DFT results

We ran DFT-PBEsol on Mg2 Te3 Zn1 [Cc, no. 9] (remark: without LO-TO splitting) and found that its maximum zone-center phonon frequency (no LO-TO splitting) is 262 cm^-1.

When Ac1 Na1 Sr2 Te4 [P2/m, no. 10] is calculated with DSH, the calculated E_g is 2.3 eV.

We ran DFT-r2SCAN on Ag1 Ge1 Hg1 Na1 S1 Se3 [P1, no. 1] and found that its average electron effective mass is 0.14 m₀.

We ran HSE06+D3 on As2Se3 (arsenic triselenide) [R-3m, no. 166] ((0001) biaxial strain, ε = +2.4%) and found that its calculated E_g is 0.6 eV. When unstrained As2Se3 (amorphous) is measured, the optical gap is 1.8 eV (approximate).

We ran optB88-vdW on C5H3ClN2O2 [P1, no. 1] (pressure: 6 GPa) and found that its mean atomic volume is 9 Å³ per atom. When C5H3ClN2O2 (P1) at ambient pressure is measured, the volume is 11.50 Å³/atom (100 K, diffraction).

When beta-GaSe [P63/mmc] is calculated with HSE06+D3, the calculated E_g is 2.0 eV. In the lab, it shows a band gap of 2.0 eV.

We ran PET-OMAD-S (machine-learned potential) on Ga1 Nb1 Pt1 [F-43m, no. 216] and found that its mean atomic volume is 18 Å³ per atom.

We ran DFT (LDA) on Zn2Cl3Br [Pmm2] (remark: without LO-TO splitting) and found that its maximum zone-center phonon frequency (no LO-TO splitting) is 327 cm^-1.

We ran DFT-PBEsol on In2 Rh3 Ti1 [P4/mmm, no. 123] and found that its C33 is 211.4 GPa, its C44 is 83.30 GPa, its ħω_p (directional average) is 3.691 eV, its bare in-plane plasma frequency ω_p,ab is 2.913 eV, its unscreened plasma frequency along c is 4.888 eV and its orientationally averaged ρλ figure of merit is 17.00 10⁻¹⁶ Ω m².

When wurtzite gallium arsenide [P63mc, no. 186] ((11-20) biaxial strain, ε = -1.5%) is calculated with DFT-r2SCAN, the lattice parameter a is 3.957 angstrom, the cell parameter along the c axis is 6.490 angstrom, the crystallographic density D_x is 5.394 g/cc, the mean distance to the closest neighbouring atom is 2.428 angstrom, the shortest As nearest-neighbour distance is 2.428 angstrom and the longest As–neighbour distance in the first coordination sphere is 2.442 angstrom. In experiments on unstrained GaAs (P63mc), a = 3.989, c = 6.564 Å (powder). In experiments on unstrained GaAs (zincblende, F-43m), the density is 5.316 g/cm³ (300 K).

When Hf3 S4 Te2 [P3m1, no. 156] is calculated with r²SCAN+D3(BJ), the crystallographic density D_x is 6.784 g/cc, the mean distance to the closest neighbouring atom is 2.615 angstrom, the lattice parameter a is 3.728 angstrom, the cell parameter along the c axis is 18.68 angstrom and the mean radius of the first coordination shell around the hafnium site is 2.545 angstrom.

We ran DFT-HSE06 on Bi3 Sn1 [Pmm2, no. 25] and found that its density of electronic states g(E) within roughly 0.2 eV on either side of the Fermi level is 0.430 states/eV per atom.

We ran HISS on Ga1 Ru2 Sc1 [Fm-3m, no. 225] (at the lattice parameters of ScCu2Ga) and found that its density of electronic states g(E) within roughly 0.2 eV on either side of the Fermi level is 0.669 states/eV per atom and its Fermi-surface average of v_F is 5.524 10⁵ m/s.

We ran DFT-r2SCAN on As1 Cu1 In2 Se2 [I-4m2, no. 119] ((001) biaxial strain, ε = +1.5%) and found that its total energy per atom referenced to zero strain is 2.408 meV atom⁻¹ and its average in-plane normal stress (+ tensile, − compressive) is 0.987 GPa.

When orthorhombic osmium diboride (pressure: 1.5 GPa) is calculated with DFT-PBEsol, the calculated E_g is 0.0 eV. Experimentally, OsB2 (orthorhombic, Pmmn) at ambient pressure has a band gap of 0 eV (metallic, no gap).

We ran SevenNet-l3i5 (machine-learned potential) on As1 Fe4 P1 [Imma, no. 74] (remark: not the ground state) and found that its highest Γ-point phonon frequency of the simulation cell is 413.2 cm^-1.